DFT results

As measured, Mn2P2O7 (C2/m) has a refractive index of 1.695 (at 589 nm). Within PBE0, thortveitite-type Mn2P2O7 (remark: of the electrons alone, at long wavelengths) is found to have an index of refraction (n) of 1.70 and a Δn of 0.0238.

As measured, CaWO4 (I41/a) has a refractive index of 1.9368 (scheelite, single crystal) and a size of the birefringence of 0.016 (scheelite, at 589 nm, natural). scheelite CaWO4 was studied in B3LYP (remark: of the electrons alone, at long wavelengths), where its index of refraction (n) equals 1.83 and its Δn equals 0.00684.

Within revPBE, ZrSe3 (space group P21/m) (remark: of the electrons alone, at long wavelengths) is found to have an index of refraction (n) of 2.65 and a Δn of 1.30.

In experiments on LiIO3 (P63), the refractive index is 1.883 (hexagonal, at 633 nm) and the size of the birefringence is 0.15 (α, single crystal, approximate, no - ne). Within r2SCAN with independent particles and G0W0's gap, at 589 nm, LiIO3 (space group #173) (geometry optimized with r2SCAN) is found to have an index of refraction (n) of 1.88 and a Δn of 0.198.

As measured, CdS (P63mc) has a refractive index of 2.5 (visible spectrum) and a size of the birefringence of 0.014 (single crystal, at 550 nm). wurtzite CdS (space group P63mc) was studied in HSE06+D3 (remark: of the electrons alone, at long wavelengths), where its index of refraction (n) equals 2.26 and its Δn equals 0.0168.

In experiments on ZnF2 (P42/mnm), the refractive index is 1.497 (rutile, single crystal). Within revPBE, rutile ZnF2 (space group P42/mnm) (remark: of the electrons alone, at long wavelengths) is found to have an index of refraction (n) of 1.59 and a Δn of 0.0366.

In the lab, SbSI (phase not stated) shows a refractive index of 3.2 (single crystal, middle principal value, typical value). Within r2SCAN+rVV10 with independent particles and HSE06's gap, at long wavelengths, paraelectric SbSI (space group #62) (r2SCAN+rVV10 optimized structure) is found to have an index of refraction (n) of 3.08 and a Δn of 0.627.

Bi2MoO6 (space group P21/c) (on the r2SCAN+rVV10 structure) was studied in r²SCAN (remark: of the electrons alone, at long wavelengths), where its index of refraction (n) equals 2.29 and its Δn equals 0.0306.

As measured, Mg2Ge (Fm-3m) has a refractive index of 3.9 (at 550 nm, approximate value). antifluorite Mg2Ge was studied in r2SCAN+D3 (remark: of the electrons alone, at long wavelengths), where its index of refraction (n) equals 3.57 and its Δn equals 0.000.

Experiment gives CuBr (F-43m) a refractive index of 2.12 (cubic). γ-CuBr (space group #216) was studied in r2SCANh (remark: of the electrons alone, at long wavelengths), where its index of refraction (n) equals 2.11 and its Δn equals 0.000.

Within r2SCANh, 6H-Ba3ZnSb2O9 (remark: of the electrons alone, at long wavelengths) is found to have an index of refraction (n) of 1.94 and a Δn of 0.0297.

When CaSe (Fm-3m) is measured, the refractive index is 2.274 (B1, at 589 nm). rock-salt CaSe was studied in PBE (remark: of the electrons alone, at long wavelengths), where its index of refraction (n) equals 2.37 and its Δn equals 0.000.

Experiment gives NdScO3 (Pnma) a refractive index of 2.15 (film, ellipsometry at 400 nm). Within r2SCANh, NdScO3 (space group Pnma) (remark: of the electrons alone, at long wavelengths) is found to have an index of refraction (n) of 2.08 and a Δn of 0.0518.

Mg4Nb2O9 (space group P-3c1) was studied in BLYP (remark: of the electrons alone, at long wavelengths), where its index of refraction (n) equals 2.00 and its Δn equals 0.0191.

Experiment gives Li2CO3 (C2/c) a refractive index of 1.43 (monoclinic, at 589 nm, lower of two listed values). zabuyelite (Li2CO3) was studied in r2SCAN+D3 (remark: of the electrons alone, at long wavelengths), where its index of refraction (n) equals 1.54 and its Δn equals 0.140.

Sr2CuO2Cl2 (space group I4/mmm) was studied in HSE06 (remark: of the electrons alone, at long wavelengths), where its index of refraction (n) equals 1.92 and its Δn equals 0.147.